Computed values

At the r2SCAN+rVV10 level, AgAlSn2S4 (P21/c) shows a magnetic moment of 0.0 μ_B/atom.

At the DFT-r2SCAN level, SnTa₃S₆ (P6₃/mcm, #193) shows a bulk elastic modulus of 70 GPa.

According to DFT-r2SCAN, Y₄Ru₃Pt₉ (Pm3̄m, #221) (remark: the magnetic order is undecided) has a magnetic moment of 0.0 μ_B/atom.

According to r2SCAN, from the Fermi surface, TaW4 (I4/m) has a mean plasma energy ħω_p of 6.59 eV.

According to DFT-PBEsol, a (101̄1)-oriented Zr₅As₃O surface (P6₃/mcm, #193) has a workfunction of 3.5 eV.

According to DFT-r2SCAN, Pr₃Ta₃N₈ (P2₁/c, #14) has a G of 88 GPa and a Young's modulus of 231 GPa.

At the DFT-r2SCAN level, a (010)-oriented CuMoS₃ surface (Pmc2₁, #26) shows a γ_surf of 0.0 J m⁻².

According to DFT-r2SCAN, orthorhombic CaHfO₃ has a magnetic moment of 0.0 μ_B/atom.

According to DFT-r2SCAN, a neutral O vacancy in Cu3HfTa3O12 (R-3) (O-rich) has a formation energy E_f of 4.4 eV.

At the DFT-r2SCAN level, La2NpO6 (Fddd) (no spin) shows a cell volume per atom of 14 Å^3/atom.

According to DFT-r2SCAN, CuCdGaS₃ (I4̄2d, #122) has a magnetic moment of 0.0 μ_B/atom.

At the DFT-r2SCAN level, Si₅O₄N₄ (Pca2₁, #29) shows a density ρ of 2.78 g cm⁻³, an E_hull (compound itself excluded from the hull) of 4 meV/atom and a cohesive energy Ec of 6.24 eV atom⁻¹.

At the DFT-r2SCAN level, Ca₄Ta₂O₉ (P3c1, #158) shows a density ρ of 5.61 g cm⁻³, an E_hull (compound itself excluded from the hull) of 27 meV/atom and a cohesive energy Ec of 6.64 eV atom⁻¹.

According to DFT-r2SCAN, a (001)-oriented Hf₅Ta₂N₁₀ surface (C2/m, #12) has a γ_surf of 1.3 J m⁻².

At the DFT-r2SCAN level, Na2Hf2Al6C7 (P-3m1) shows a cell volume per atom of 13 Å^3/atom.

At the DFT-r2SCAN level, a (112)-oriented Ho₂Ni₂Cu surface (Immm, #71) (spin-unpolarized) shows a workfunction of 3.4 eV.

According to DFT-HSE06, Cu23O12 (P-3m1) has a theoretical band gap Eg of 0.0 eV.

According to r2SCAN+rVV10, the (110) surface of La2SbN (C2/c) has a γ_surf of 0.7 J m⁻².

At the DFT-HSE06 level, CsBSe2 (R-3c) shows a theoretical smallest direct band-gap energy Eg,dir of 3.39 eV, a theoretical SOC-corrected band gap of 3.39 eV, a density ρ of 3.46 g cm⁻³ and an E_hull (compound itself excluded from the hull) of 7 meV/atom.

According to DFT-r2SCAN, a (112̄0)-oriented Ag₈Ru₈O₂₇ surface (R3m, #160) has a γ_surf of 0.9 J m⁻².

At the DFT-r2SCAN level, Mg₂Zn₂Te₃Se (P4̄m2, #115) shows a formation enthalpy of -0.9 eV atom⁻¹.

According to DFT-r2SCAN, Ir2Pt2Cu (P-3m1) has a density ρ of 19.56 g cm⁻³, an E_hull (compound itself excluded from the hull) of 103 meV/atom, a cohesive energy Ec of 5.89 eV atom⁻¹ and a DOS at the Fermi level of 0.82 per eV per atom.

According to an optimally tuned hybrid with spin-orbit coupling, Mg₁₂TeS₁₁ (Pmmm, #47) has a theoretical band gap Eg of 2.7 eV.

At the DFT-r2SCAN level, a (101)-oriented ScPt₂In₂ surface (Pmmn, #59) shows a γ_surf of 1.1 J m⁻².

According to r2SCAN+rVV10, Rh2InAl (Fm-3m) has a bulk elastic modulus of 198 GPa.

According to BEEF-vdW, interstitial O in Ba3SnO5 (P4/mmm) has a binding energy Eb of one inserted O atom of 0.27 eV, a partial atomic volume of a single added O atom of 11.7 Å3 and a ΔM_tot of the cell on adding one O atom of 0.00 μB.

At the r2SCAN+U level, Cs₁₅Na₅CoMo₉O₄₀ (P1, #1) shows a G of 12 GPa and a Young's modulus of 31 GPa.

At the DFT-r2SCAN level, a (100)-oriented ZnGa₇Al₇PbAs₁₆ surface (C2, #5) shows a γ_surf of 0.9 J m⁻².

At the r2SCAN+D4 level, h-BN (P63/mmc) shows a formation enthalpy of -1.4 eV atom⁻¹. Measurements on BN (P63/mmc) find a formation enthalpy of -254.4 kJ/mol (hexagonal, 298 K).

At the r2SCAN, against HSE06's band edges level, P on the S site (P_S) in Cu₂AlBS₄ (I4̄, #82) shows an ionization energy of the deepest defect level, measured from the nearer band edge of 1.24 eV and a depth of the impurity acceptor level above the top of the valence band of 1.24 eV.

According to DFT-r2SCAN, Pd₁₇Se₁₅ (Pm3̄m, #221) has a cell volume per atom of 19 Å^3/atom. When Pd17Se15 (Pm-3m) is measured, the volume is 18.64 Å³/atom (diffraction).

According to r2SCAN+U, Y₂CuO₄ (Cmce, #64) has a theoretical smallest direct band-gap energy Eg,dir of 1.78 eV.